First-principles data

With PBEsol+D3(BJ), we obtain for a (11-20)-oriented Be2LiNaP2 surface [No. 164] (3.6 Å slab) a computed lowest direct band-gap energy E_dir of 2.211 eV. Calculations on S5SeZn6 [No. 5] with HSE12 yield a computed lowest direct band-gap energy E_dir of 3.431 eV. When In0.75Ga0.25P (P63mc) is measured, the band gap is 1.6 eV (nanostructure, 10 K, photoluminescence assigned to band-to-band emission). Calculations on the (100) surface of In3GaP4 [I-42m] (5.8 Å film) with DFT (LDA) yield a computed lowest direct band-gap energy E_dir of 1.011 eV. Measurements on bulk SnO (P4/nmm) find a smallest direct gap of 2.27 eV. Calculations on a sheet of SnO (tin(II) oxide) [No. 29] (1 monolayer) with HISS yield a computed lowest direct band-gap energy E_dir of 4.082 eV and a harmonic average of the effective mass of holes over crystal directions of 0.899 m₀. With N12-SX, we obtain for a sheet of PtNiS4 [P2/m] (1 layer) a computed lowest direct band-gap energy E_dir of 1.557 eV. Calculations on the (001) surface of BaTeO4 [P21/c] (13.5 Å film) with MGGAC yield a computed lowest direct band-gap energy E_dir of 3.602 eV. Calculations on a (100)-oriented AlAsGeSr2 surface [No. 11] (14.6 Å slab) with GW (G0W0 from r²SCAN) yield a computed lowest direct band-gap energy E_dir of 0.982 eV. With hybrid DFT (HSE06), we obtain for the (11-20) surface of FrLuS2 [R-3m] (4.0 Å film) a computed lowest direct band-gap energy E_dir of 3.712 eV. With hybrid DFT (HSE06), we obtain for a (10-11)-oriented Ba2Sb2Sr surface [No. 164] (12.3 Å slab) a computed lowest direct band-gap energy E_dir of 1.266 eV. Calculations on a (11-20)-oriented ordered Hg0.25Zn0.75Se surface [No. 156] (6.1 Å slab) with hybrid DFT (HSE06) yield a computed lowest direct band-gap energy E_dir of 2.662 eV. With DFT (r2SCAN), we obtain for the (110) surface of WTiO4 [Pmc21] (7.2 Å film) a computed lowest direct band-gap energy E_dir of 0.351 eV. Calculations on a (100) film of BaGaAlTe4 (about 8 Å thick (on the ordered crystal's own axes), with Se for the outermost Te) with hybrid DFT (HSE06) yield a computed lowest direct band-gap energy E_dir of 2.802 eV. With rMS-RPBEl, we obtain for Ag2GeHgS3Se [No. 8] a computed lowest direct band-gap energy E_dir of 0.313 eV. Calculations on a sheet of Sb2SSeTe [C2/m] (2 layers) with HSE06+D3(BJ) yield a computed lowest direct band-gap energy E_dir of 0.592 eV. Calculations on BaCl2O6 [No. 43] with hybrid DFT (HSE06) yield a computed lowest direct band-gap energy E_dir of 7.394 eV. Calculations on a (100)-oriented ordered GaP0.8Sb0.2 surface [No. 82] (13.2 Å slab) with hybrid DFT (HSE06) yield a computed lowest direct band-gap energy E_dir of 1.740 eV.